Simulation summary

Q: What does DFT-LDA give for Ga2AlPAs2 (P3m1)?
A: The hole effective mass (harmonic mean over directions) is 0.148 m₀.

Task: estimate the PBE0 result for a neutral missing Zn atom (VZn) in K4ZnP2 (R-3m) (under +1% of biaxial strain in the (0001) plane, 28-atom cell).
Answer: calculated occupied-unoccupied gap 1.451 eV

Task: estimate the DFT-LDA result for the Li2TaNbO6 (11-20) surface (R-3) (10.3 Å film).
Answer: calculated smallest valence-to-conduction band gap at the same k-point 3.136 eV

Task: estimate the GGA-PBEsol result for the Ti6GaAl5 (001) surface (C2/m) (17.8 Å film).
Answer: E_surf 1.84 J/m^2

Q: What does GGA-PBE give for a sheet of HfSSe (P3m1) (3 layers)?
A: The ionization potential is 5.69 eV.

Q: What does HSE give for the HfZr3O8 (001) surface (Immm) (6.9 Å film)?
A: The calculated band gap is 5.30 eV.

Task: estimate the GGA-PBEsol result for beta-SbO2.
Answer: enthalpy of formation -1.44 eV per atom
Experiment gives Sb2O4 (orthorhombic, Pna21) a formation enthalpy of -214 kcal/mol, or -1.55 eV/atom (298 K).

Task: estimate the r²SCAN result for a (10-10) slab of MgO (about 12 Å thick, with Zn for the outermost Mg).
Answer: ionization potential 5.91 eV

Task: estimate the DFT-LDA result for In3AlGa2N6 (Cm) (remark: doubtful: it includes the strain energy of another functional's geometry).
Answer: enthalpy of formation -0.55 eV per atom

Q: What does HSE give for a neutral Ba vacancy (site 1 of 3) in Ba5SrO6 (C2/m) (24-atom cell)?
A: The calculated maximum bandgap in the neighbourhood of the Fermi energy is 3.352 eV, the calculated occupied-unoccupied gap is 0.255 eV, the total spin moment per cell is 2 μB and the highest spin moment of any atom is 0.440 μB.

Q: What does MACE-MPA-0 (machine-learned potential) give for Cd2SSe (R3m)?
A: The V/N is 28.2 Å^3/atom.

Q: What does GGA-PBEsol give for BaLa2ZrO6 (P21/c)?
A: The enthalpy of formation is -3.25 eV per atom.

Task: estimate the GGA-PBEsol result for the Pb4SnSe5 (110) surface (I4/mmm) (9.1 Å film).
Answer: E_surf 0.30 J/m^2

Q: What does DFT-LDA give for Y2Sc4AlInN8 (Fmmm)?
A: The ρ is 5.491 g/cm3, the average nearest-neighbor distance is 2.193 Å, the cell parameter a is 6.375 Å, the length of lattice vector b is 9.174 Å, the lattice parameter c is 12.65 Å and the mean bond length at the Al site for 6-fold coordination is 2.129 Å.

Q: What does revPBE+D3(BJ) give for neutral interstitial Cu (Cu_i) in tetragonal scheelite KO4I (24-atom cell, from the pure elements) (remark: doubtful: it includes the strain energy of another functional's geometry)?
A: The E_f is -0.57 eV.

Q: What does GGA-PBE give for the ZnGaPS (11-20) surface (R3m) (3.8 Å film) (remark: doubtful: it includes the strain energy of another functional's geometry)?
A: The E_surf is 0.45 J/m^2.

Q: What does GGA-PBEsol give for a neutral P self-interstitial (P_i) in SrLa2P2Cl2 (Cc) (28-atom cell, from the pure elements)?
A: The E_f is 1.30 eV.

Q: What does DFT-LDA give for Pt2Pd3 (C2/m)?
A: The average DOS within approximately ±0.4 eV of the Fermi level is 1.590 states/eV per atom.

Q: What does r²SCAN give for the (001) surface of MoCr2Ge6 (C222) (6.7 Å film) (remark: doubtful)?
A: The E_surf is 1.39 J/m^2.

Q: What does r2SCANh give for Al5GaP3As3 (P31m)?
A: The calculated band gap is 2.17 eV.

Task: estimate the r²SCAN result for the Heusler LiPd2Ge (110) surface (10.6 Å film).
Answer: calculated band gap 0.00 eV
In experiments on bulk LiPd2Ge (Fm-3m), the band gap is 0 eV (a metal, no gap).

Task: estimate the PBE+D3(BJ) result for a 2D sheet of HfSn4S10 (C2/m) (1 layer) (remark: doubtful: the k-mesh, or the interpolation on it, may be too coarse).
Answer: cleavage energy Ecl 0.45 J/m^2

Task: estimate the MACE-MPA-0 (machine-learned potential) result for InBN2 (Cm).
Answer: V/N 12.3 Å^3/atom

Q: What does GGA-PBEsol give for the Mg4Se3Te (010) surface (Cm) (6.4 Å film)?
A: The ionization potential is 5.80 eV.

Q: What does r²SCAN give for the NaCuSe (100) surface (P4/nmm) (8.1 Å film)?
A: The calculated smallest valence-to-conduction band gap at the same k-point is 0.685 eV.

Q: What does GGA-PBEsol give for Cu substituting for Au in Mg5Au (R32) (1 in 4)?
A: The cell parameter a is 5.285 Å, the lattice parameter c is 14.67 Å, the mean dopant–neighbour distance over the 12 closest atoms is 3.015 Å and the change in average atomic volume is -0.281 %.

Q: What does PET-MAD-S 1.6 (machine-learned potential) give for ScInN2 (R-3m)?
A: The Voigt–Reuss–Hill shear modulus is 114.2 GPa, the VRH-averaged elastic modulus E is 286.4 GPa, the second-order elastic constant C11 is 384.5 GPa, the second-order elastic constant C12 is 109.3 GPa, the second-order elastic constant C13 is 94.78 GPa and the second-order elastic constant C33 is 375.3 GPa.

Task: estimate the GGA-PBEsol result for a (10-10) slab of MnNbAs2 (about 9 Å thick, with Sn for the outermost As).
Answer: average DOS within approximately ±0.2 eV of the Fermi level 0.858 states/eV per atom, spin polarisation near the Fermi level -18.17 % and highest spin moment of any atom 3.230 μB

Task: estimate the GGA-PBEsol result for the (001) surface of Ta2V (Fmmm) (6.6 Å film).
Answer: average nearest-neighbor distance 2.621 Å, extent of the slab's atomic coordinates along the surface normal 4.141 Å and shortest interatomic distance d_min 2.621 Å

Task: estimate the r²SCAN result for CdZn3SeSTe2 (Cm).
Answer: electron effective mass 0.13 m₀

Q: What does PBE+D3(BJ) give for MgAl2 (P-3m1)?
A: The average DOS within approximately ±0.2 eV of the Fermi level is 0.357 states/eV per atom and the ⟨vF⟩ is 11.65 10⁵ m/s.

Q: What does GGA-PBEsol give for GaAl4As5 (Cm)?
A: The V/N is 23.0 Å^3/atom.